{"formula": "wurtzite-stannite CZSiS", "xc": "r2SCAN, without spin-orbit coupling, over all directions", "electron effective mass m* [m0]": 0.28}
{"formula": "Li2BaSe2", "sg": "I4/mmm", "xc": "r2SCAN", "atomic volume [Å³/atom]": 23.3}
{"formula": "MnY2Si2", "sg": "C2/m", "xc": "r2SCAN", "largest atomic magnetic moment [μ_B]": 3.48, "magnetization [T]": 0.00, "magnitude of the spin polarization at the Fermi level [%]": 0.00, "E(lowest non-FM order) − E(FM) [meV per magnetic atom]": -147}
{"formula": "ordered Mg0.2Cd0.8Te", "sg": "I-4m2", "case": "P_Te center", "xc": "the study of a defect (r2SCAN+rVV10, against HSE06's band edges, with one trapped carrier's self-interaction removed)", "defect formation energy at mid-gap under the most favorable growth conditions [eV]": 0.61}
{"formula": "WCd8Hg3Te12", "sg": "P1", "xc": "r2SCAN+rVV10", "bulk modulus [GPa]": 40}
{"formula": "BeHg3Te4", "sg": "I-42m", "xc": "r2SCAN", "G-modulus [GPa]": 18, "Young modulus [GPa]": 48}
{"formula": "MgCu16Ca15O32", "sg": "I4/mmm", "xc": "r2SCAN+U", "ρ_calc [g/cm^3]": 4.83, "energy above the convex hull of competing phases [meV/atom]": 35}
{"formula": "CoEr2Ge6", "sg": "Cmce", "xc": "r2SCAN+rVV10", "ρ_calc [g/cm^3]": 8.37, "energy above the convex hull of competing phases [meV/atom]": -29, "DOS at EF [per eV per atom]": 0.31}
{"formula": "ordered Cd0.8Zn0.2Te", "sg": "R3m", "xc": "G0W0@r2SCAN", "computed QP gap at the G0W0 level [eV]": 1.78, "measured": "Cd0.8Zn0.2Te (alloy, F-43m): band gap 1.57 eV (300 K, optical transmission cut-on)"}
{"formula": "wurtzite cadmium(II) sulfide", "xc": "HSE06", "computed energy band gap [eV]": 2.19, "measured": "band gap 2.42 eV (hexagonal)"}
{"formula": "Li5Ni9P7", "sg": "P-6", "xc": "r2SCAN", "elongation of the Wulff polyhedron": 1.15, "Wulff shape flatness": 1, "fractional area of the dominant set of symmetry-equivalent faces on the Wulff polyhedron [%]": 50, "⟨γ⟩_Wulff [J/m2]": 1.14, "nanoparticle formation energy (size 5 nm) [eV atom⁻¹]": -0.575, "equilibrium morphology sphericity": 0.94}
{"formula": "MgLa2GeO6", "sg": "R-3", "xc": "HSE06", "computed direct band gap [eV]": 6.24, "computed Eg (with SOC) [eV]": 6.10, "ρ_calc [g/cm^3]": 6.69, "energy above the convex hull of competing phases [meV/atom]": 3}
{"formula": "CoLuC2", "sg": "Amm2", "xc": "r2SCAN", "bulk modulus [GPa]": 189}
{"formula": "ordered Hg0.25Zn0.75Se", "sg": "Pmn21", "xc": "r2SCAN", "ΔHf [eV atom⁻¹]": -0.69}
{"formula": "Ba8Pt8Te8SO47", "sg": "P1", "xc": "r2SCANh", "atomic volume [Å³/atom]": 15.5}
{"formula": "bismuthinite (bismuth trisulfide)", "xc": "r2SCAN+rVV10", "G-modulus [GPa]": 19, "Young modulus [GPa]": 49, "measured": "Young's modulus 41.5 GPa"}
{"formula": "Al18Ni9Mn8Sb", "sg": "C2/m", "xc": "r2SCAN", "ΔHf [eV atom⁻¹]": -0.42}
{"formula": "LiScGeO4", "sg": "Pnma", "xc": "HSE06", "computed direct band gap [eV]": 5.93}
{"formula": "HfNb7Si8O32", "sg": "I-42m", "xc": "HSE06", "computed energy band gap [eV]": 2.29}
{"formula": "MgCaSrP2", "sg": "Cmc21", "xc": "r2SCAN", "ρ_calc [g/cm^3]": 2.82, "energy above the convex hull of competing phases [meV/atom]": 55, "E_coh per atom [eV atom⁻¹]": 3.69}
{"formula": "Zn7Mg24BaS32", "sg": "P-43m", "xc": "r2SCANh", "computed energy band gap [eV]": 4.05}
{"formula": "Cd2MgSe2S", "sg": "Cmc21", "case": "start: r²SCAN", "xc": "GW (G0W0@r2SCAN)", "computed energy band gap [eV]": 2.90}
{"formula": "Magnéli phase V5O9", "xc": "r2SCAN+rVV10", "atomic volume [Å³/atom]": 9.9, "measured": "volume 10.00 Å³/atom (diffraction)"}
{"formula": "Zr3Co", "sg": "Cmcm", "case": "(010) surface", "xc": "RPBE", "H adsorption energy (RPBE) [eV]": -0.95, "S adsorption energy (RPBE) [eV]": -3.139, "hydrogen adsorption energy minus sulfur adsorption energy calculated with the RPBE functional [eV]": 2.19}
{"formula": "Tl2Er", "sg": "Cmmm", "xc": "r2SCAN", "ΔHf [eV atom⁻¹]": -0.33}
{"formula": "Ti6N", "sg": "P-31m", "case": "Ni_i center", "xc": "r2SCAN", "binding energy for single-Ni insertion [eV]": -1.10, "lattice volume expansion due to a single nickel interstitial [Å³]": 13.6, "ΔM_tot of the cell on adding one Ni atom [μ_B]": 0.00}
{"formula": "WMo", "sg": "Cmmm", "case": "(010) surface", "xc": "r2SCAN", "electron work function [eV]": 4.70}
{"formula": "ZnRhY2", "sg": "P21/m", "case": "(101) slab", "xc": "r2SCAN", "specific surface energy [J/m2]": 1.13}
{"formula": "Rb2Te3", "sg": "Pnma", "case": "(001) slab", "xc": "r2SCAN+rVV10", "specific surface energy [J/m2]": 0.26}
{"formula": "ordered CuAlSe0.5S1.5", "sg": "C2", "xc": "DD-RSH-CAM with spin-orbit coupling", "computed difference between the lowest direct and fundamental band gaps (E_dir − Eg) in DD-RSH-CAM [eV]": 0.00}
{"formula": "AlNiTa4", "sg": "P4/mcc", "case": "(332) slab, no spin", "xc": "r2SCAN", "electron work function [eV]": 4.37}
{"formula": "Sn8Cd3Be4RuP16", "sg": "P1", "xc": "r2SCANh", "magnetic moment per atom [μ_B/atom]": 0.00}